{"compound": "magnesium tin nitride", "space_group": "I-42d", "method": "GW (G0W0 from PBE)", "calculated band gap [eV]": 1.88, "experiment": "MgSnN2 (alloy, Fm-3m): band gap 2.3 eV"}
{"compound": "Fe2CoNi5", "space_group": "Pmmm", "system": "-2.4% biaxial strain in (100), no Poisson relaxation", "method": "GGA-PBEsol", "calculated band gap [eV]": 0.00}
{"compound": "ordered WS1.2Se0.8", "space_group": "Cm", "method": "HSE06@PBE", "calculated band gap [eV]": 1.51}
{"compound": "Nb4VC5", "space_group": "R-3m", "system": "+2% biaxial strain in the (11-20) plane", "method": "r²SCAN", "calculated band gap [eV]": 0.00}
{"compound": "LiAgIn2Se4", "space_group": "I-4", "method": "HSE06@PBE", "calculated band gap [eV]": 1.69}
{"compound": "MgCdZnO3", "space_group": "P3m1", "method": "r²SCAN", "calculated band gap [eV]": 0.43}
{"compound": "SnGeO4", "space_group": "P21/c", "system": "-1.6% biaxial strain in the (001) plane", "method": "HSE06@PBE", "calculated band gap [eV]": 2.88}
{"compound": "Si2GeO6", "space_group": "C222", "system": "+1.6% biaxial strain in (001), no Poisson relaxation", "method": "GGA-PBEsol", "calculated band gap [eV]": 4.38}
{"compound": "Cs2PbO3", "space_group": "Cmcm", "method": "r²SCAN", "calculated band gap [eV]": 2.10}
{"compound": "TiNbN2", "space_group": "C2/m", "system": "+1.5% uniaxial strain along [010]", "method": "GGA-PBEsol", "calculated band gap [eV]": 0.00}
{"compound": "CrRe2MoO12", "space_group": "P4mm", "method": "r²SCAN", "calculated band gap [eV]": 0.00}
{"compound": "Ag6GeCrS8", "space_group": "Pm", "system": "+2% biaxial strain in the (010) plane", "method": "HSE", "calculated band gap [eV]": 0.68}